{"formula": "nickel monoaluminide (NiAl)", "sg": "#221", "case": "(320) slab, unreconstructed stepped surface with (110) terraces, edge termination ranked second in stability by PBEsol at midpoint chemical potentials, minimum coordination number 8 (on Ni), Al-deficient by 0.5 atoms per period vs. bulk and terraces", "xc": "LDA on rescaled PBEsol geometries", "remark": "not checked against measurements", "work function [eV]": 4.89, "experimental value": "NiAl (CsCl structure (B2), Pm-3m): work function 4.81 eV ((110) face, photoemission low-energy cutoff)"}
{"formula": "Mo3Ir surface alloy on Mo(110), confined to the top layer", "xc": "DFT (PBEsol)", "remark": "the added element's arrangement is assumed", "work function [eV]": 4.71}
{"formula": "TiSi", "sg": "Pnma", "case": "(101) surface, outer planes as cut: TiSi/Si/Si/Si at depths of 0.0/0.4/1.2/1.5 Å, axes: 6.5 × 3.6 × 5.0 Å", "xc": "rev-vdW-DF2", "remark": "not checked against measurements", "work function [eV]": 4.51}
{"formula": "AlPd(100) slab", "sg": "#198", "case": "outer planes as cut: AlPd/AlPd/Pd/Al at depths of 0.0/1.0/2.4/2.5 Å", "xc": "optB88-vdW//rev-vdW-DF2", "remark": "not checked against measurements", "work function [eV]": 4.55}
{"formula": "AlCu(001) slab", "sg": "#12", "case": "outer planes as cut: Al/Al/Cu2/AlCu at depths of 0.0/0.2/1.5/2.8 Å, axes: 12.1 × 4.1 × 6.9 Å", "xc": "optB88-vdW//rev-vdW-DF2", "remark": "not checked against measurements", "work function [eV]": 4.28}
{"formula": "Cu3Ti surface alloy on Cu(100), confined to the top layer", "xc": "RPBE", "remark": "the added element's arrangement is assumed", "work function [eV]": 3.79}
{"formula": "Rh2Si(100) slab", "sg": "#62", "case": "outer planes as cut: Rh/Rh/Rh/Rh at depths of 0.0/0.7/1.0/1.7 Å, axes: 5.5 × 3.9 × 7.4 Å", "xc": "optB88-vdW//rev-vdW-DF2", "remark": "not checked against measurements", "work function [eV]": 4.67}
{"formula": "cobalt disilicide (CoSi2)", "case": "(113) slab, fluorite-type, no reconstruction, stepped surface with (111) terraces ending in a full Si-Co-Si layer, edge termination ranked third in stability by PBEsol at the midpoint of the chemical potential range, minimum coordination number 4 (on Co), Si-deficient by 1 atom per period with respect to the crystal and its terraces", "xc": "RPBE on rescaled PBEsol geometries", "remark": "not checked against measurements", "work function [eV]": 3.97}
{"formula": "NiSi2", "sg": "Fm-3m", "case": "(211) surface", "xc": "rev-vdW-DF2", "remark": "not checked against measurements", "work function [eV]": 4.99, "experimental value": "NiSi2 (Fm-3m): work function 5.03 eV"}
{"formula": "zirconium disilicide (ZrSi2)", "sg": "#63", "case": "(111) slab, outer planes as cut: Si2/Si/Zr/Zr at depths of 0.0/0.8/0.9/1.7 Å, axes: 3.7 × 14.8 × 3.7 Å", "xc": "rev-vdW-DF2", "remark": "not checked against measurements", "work function [eV]": 4.64, "experimental value": "ZrSi2 (Cmcm): work function 4.1 eV"}
{"formula": "dinickel silicide (Ni2Si)", "sg": "#62", "case": "(100) slab, outer planes as cut: Ni/Si/Si/Ni at depths of 0.0/0.2/0.6/0.8 Å, axes: 5.0 × 3.7 × 7.0 Å", "xc": "rev-vdW-DF2", "remark": "not checked against measurements", "work function [eV]": 4.82, "experimental value": "Ni2Si (Pnma): work function 4.94 eV"}
{"formula": "Ru", "sg": "P63/mmc", "case": "(20-21) surface, unreconstructed, terrace ending in a close pair of planes, vicinal to (10-11), second lowest-energy edge termination in PBEsol, whose least coordinated atom is Ru with 6 neighbours", "xc": "RPBE on rescaled PBEsol geometries", "remark": "not checked against measurements", "work function [eV]": 4.32, "experimental value": "Ru (hexagonal close packed, P63/mmc): work function 4.71 eV"}
{"formula": "WSi2", "case": "(530) surface, C11b structure, unreconstructed, vicinal to (110)", "xc": "LDA on rescaled PBEsol geometries", "remark": "not checked against measurements", "work function [eV]": 4.80}
{"formula": "CuAl2", "sg": "I4/mcm", "case": "(101) surface, outer planes as cut: Al/Cu/Al/Al at depths of 0.0/0.3/0.7/1.9 Å, axes: 6.0 × 6.0 × 4.9 Å", "xc": "rev-vdW-DF2", "remark": "not checked against measurements", "work function [eV]": 4.68}
{"formula": "IrSi", "sg": "Pnma", "case": "(100) surface, outer planes as cut: Ir2/Si/Si/Ir2 at depths of 0.0/1.0/1.8/2.8 Å, axes: 5.6 × 3.3 × 6.3 Å", "xc": "r2SCAN+rVV10//rev-vdW-DF2", "remark": "not checked against measurements", "work function [eV]": 5.06, "experimental value": "IrSi (Pnma): work function 5.08 eV (photoemission in UHV)"}
{"formula": "TiN", "sg": "Fm-3m", "case": "(113) surface, unreconstructed, vicinal to N-ended (111), second lowest-energy edge termination in PBEsol at midway chemical potentials, whose least coordinated atom is Ti with 3 neighbours, with 1.3 fewer N atoms per period than the crystal and its terraces would have", "xc": "LDA on rescaled PBEsol geometries", "remark": "not checked against measurements", "work function [eV]": 3.58, "experimental value": "TiN (Fm-3m): work function 4.7 eV"}
{"formula": "vanadium disilicide (VSi2)", "sg": "#180", "case": "(10-10) slab, outer planes as cut: Si/V2/Si/Si2 at depths of 0.0/0.7/1.4/2.0 Å", "xc": "r2SCAN+rVV10//rev-vdW-DF2", "remark": "not checked against measurements", "work function [eV]": 4.37, "experimental value": "VSi2 (P6222): work function 3.2 eV (298 K)"}
{"formula": "rhodium silicide (RhSi)", "sg": "#62", "case": "(201) slab, outer planes as cut: Si/Si/Rh/RhSi at depths of 0.0/0.4/0.7/1.0 Å, axes: 5.6 × 3.1 × 6.4 Å", "xc": "RPBE//rev-vdW-DF2", "remark": "not checked against measurements", "work function [eV]": 4.76}
{"formula": "Rh(111) with a quarter monolayer of I", "xc": "DFT (PBEsol)", "remark": "the added element's arrangement is assumed", "work function [eV]": 4.19}
{"formula": "hafnium monosilicide (HfSi)", "sg": "#62", "case": "(210) slab, outer planes as cut: Hf2/Si2/Si2/Hf2 at depths of 0.0/0.2/1.9/2.0 Å, axes: 6.9 × 3.8 × 5.2 Å", "xc": "rev-vdW-DF2", "remark": "not checked against measurements", "work function [eV]": 3.93}
{"formula": "W(211)", "xc": "r2SCAN+rVV10", "remark": "the program warned about an electronic state; the slab's magnetism may be an artefact", "work function [eV]": 4.40}
{"formula": "diplatinum silicide (Pt2Si)", "sg": "#139", "case": "(101) slab, outer planes as cut: Pt/Si/Pt/Pt at depths of 0.0/0.8/1.7/3.3 Å, axes: 4.0 × 4.0 × 6.0 Å", "xc": "rev-vdW-DF2", "remark": "not checked against measurements", "work function [eV]": 5.20, "experimental value": "Pt2Si (I4/mmm): work function 5.17 eV (photoemission in ultrahigh vacuum)"}
{"formula": "Al3Ni2(10-11) slab", "sg": "#164", "case": "outer planes as cut: Ni/Ni/Al/Al2 at depths of 0.0/0.1/1.4/1.5 Å, axes: 4.0 × 4.0 × 4.9 Å", "xc": "rev-vdW-DF2", "remark": "not checked against measurements", "work function [eV]": 4.63}
{"formula": "molybdenum disilicide (MoSi2)", "case": "(3 2 -1)-oriented surface, C11b structure, unreconstructed, vicinal to (110), second lowest-energy edge termination in PBEsol at midway chemical potentials, whose least coordinated atom is Si with 5 neighbours, with 1 more Si atom per period than the crystal and its terraces would have", "xc": "r2SCAN+rVV10 on rescaled PBEsol geometries", "remark": "not checked against measurements", "work function [eV]": 4.78}